PBEsol predicts that tetragonal Cd2 Te3 Zn1 (space group I4̄m2, tetragonal) has a cell parameter a of 4.481 angstrom, a lattice parameter c of 19.15 angstrom, a ρ_calc of 5.814 g/cc, an average nearest-neighbor distance of 2.727 angstrom, a minimum distance from Cd to its nearest neighbors of 2.797 angstrom and a maximum distance from Cd to its first-shell neighbors of 2.801 angstrom.
PBE predicts that titanium dioxide(B) (space group C2/m, monoclinic) (under 4 GPa pressure) has a cell parameter a of 12.18 angstrom, a lattice parameter b of 3.732 angstrom, a lattice parameter c of 6.574 angstrom, a ρ_calc of 3.713 g/cc, an average nearest-neighbor distance of 1.852 angstrom and a minimum distance from O to its nearest neighbors of 1.766 angstrom. When TiO2 (C2/m) is measured, a = 12.197, b = 3.754, c = 6.535 Å (on the paper's own axes). When TiO2 (TiO2(B), monoclinic, C2/m) at ambient pressure is measured, the density is 3.73 g/cm³.
PBEsol predicts that ZnSnO3 (space group C2/m) (-1% uniaxial strain along [010]) has a cell parameter a of 12.93 angstrom, a lattice parameter b of 3.208 angstrom, a lattice parameter c of 6.073 angstrom, a ρ_calc of 6.306 g/cc, an average nearest-neighbor distance of 1.959 angstrom and a minimum distance from O to its nearest neighbors of 1.911 angstrom.
PBE gives trigonal Cd1 Mg2 O4 Zn1 (space group P3m1, trigonal) ((112̄0) biaxial strain, ε = +2.4%) a cell parameter a of 3.410 angstrom, a lattice parameter c of 11.16 angstrom, a ρ_calc of 4.398 g/cc, an average nearest-neighbor distance of 2.034 angstrom, a minimum distance from Cd to its nearest neighbors of 2.184 angstrom and a maximum distance from Cd to its first-shell neighbors of 2.279 angstrom.
PBEsol gives Ti₅Al₂C₃ MAX phase a cell parameter a of 3.047 angstrom, a lattice parameter c of 48.18 angstrom, a ρ_calc of 4.236 g/cc and an average nearest-neighbor distance of 2.243 angstrom. Experiment gives it a = 3.064, c = 48.23 Å (powder, X-ray diffraction).
PBE+U predicts that hexagonal F9 Mn2 Ni1 Rb3 (space group P6₃/mmc, hexagonal) has a cell parameter a of 6.072 angstrom and a lattice parameter c of 14.91 angstrom.
PBEsol predicts that spinel nickel germanate (ferromagnetic configuration) has a cell parameter a of 8.200 angstrom, a ρ_calc of 6.121 g/cc and an average nearest-neighbor distance of 1.866 angstrom. When Ni2GeO4 (spinel, Fd-3m) is measured, a = 8.22 Å.
PBE gives BaCaTi2O6 (space group Amm2) a cell parameter a of 7.843 angstrom, a lattice parameter b of 5.633 angstrom, a lattice parameter c of 5.712 angstrom, a ρ_calc of 4.858 g/cc, an average nearest-neighbor distance of 2.026 angstrom and a minimum distance from Ba to its nearest neighbors of 2.767 angstrom.